Calculated properties

According to r2SCAN+U, Cu5O10As2 (No. 2) has a thermal-conductivity-weighted median phonon mean free path Λ_50 at room temperature (Boltzmann transport, r2SCAN with Hubbard U) of 9.9 nm, a four-phonon scattering fraction for heat-carrying modes at room temperature from the Boltzmann transport equation with r2SCAN+U of 22.0 % and a normalised phonon thermal conductivity κ_ph/κ_ph,bulk at grain size d = 50 nm and T = 300 K (r2SCAN+U) of 77.2 %. At the r2SCAN, with independent particles level, Ni5Ba2Si4 (No. 12) shows a k (film, λ = 365 nm) of 1.82 and a film n at 365 nm of 2.17. At the r2SCAN+rVV10 level, CuCsS3 (No. 15) shows a bulk modulus B_0 of 30 GPa. According to DFT-r2SCAN, SnFeCu2S4 (No. 121) has a largest site-resolved magnetic moment of 3.23 μB, a magnetic polarization J of 0.00 T and a ferromagnetic stabilization energy relative to the lowest competing magnetic order of -18 meV per magnetic atom. At the r2SCAN+rVV10 with independent particles and HSE06's gap, where absorption reaches 1 per μm level, AlZn2CuS4 (No. 82) shows an absorption onset (α = 1 μm⁻¹) of 3.18 eV. At the Meep, on r2SCAN+U with the gap of HSE06 level, NiMg3O4 (No. 221) shows a polarization extinction ratio (PER) of the wire grid at 248 nm of 0.2 dB and a 248 nm transmittance as a wire-grid polarizer of 100 %. According to DFT-r2SCAN, CoErGe2 (No. 63) has a ΔH_f of -0.59 eV atom⁻¹. According to r2SCAN+rVV10, Sn3Sb4 (No. 166) has a ΔH_f of 0.01 eV atom⁻¹. According to DFT-r2SCAN, Sc4BSe3 (No. 65) has a ΔH_f of -1.56 eV atom⁻¹. According to DFT-r2SCAN, LuSe2 (No. 12) has a LTC in the direction of easiest heat flow at room temperature from the phonon Boltzmann equation at the r2SCAN level of 5.59 W m⁻¹ K⁻¹. At the PBEsol, with HSE06's band energies level, Ba2GeSe2S2 (Ama2) shows an ambipolar mobility μ_a of 19 cm²/(V s). According to DFT-r2SCAN, Hf4ZrC4 (P-1) has a bulk modulus B_0 of 201 GPa. At the DFT-r2SCAN level, Pt6TaSc (No. 123) shows a calculated VBM–CBM gap of 0.00 eV. According to DFT-r2SCAN, ZnCo4Si3 (No. 146) has a net spin moment of 0.27 μ_B/atom. At the r2SCAN+rVV10 level, beta-GaS (No. 194) shows a volume per atom of 21.6 Å³ per atom. In the lab, it shows a volume of 21.57 Å³/atom (diffraction). According to Boltzmann equation in r2SCAN+rVV10, ordered Hg0.5Zn0.5S (No. 115) has a highest-to-lowest directional ratio of lattice thermal conductivity κ_l at room temperature obtained by solving the BTE with r2SCAN force constants of 2.62, a smallest principal value of the lattice thermal conductivity tensor at room temperature from the Boltzmann transport equation with r²SCAN of 1.04 W m⁻¹ K⁻¹, an average frequency-normalised phonon broadening at room temperature from r2SCAN including dispersion interactions of 3.6 % and a directionally averaged lattice thermal conductivity κ_L at room temperature from the r2SCAN phonon BTE of 2.16 W m⁻¹ K⁻¹.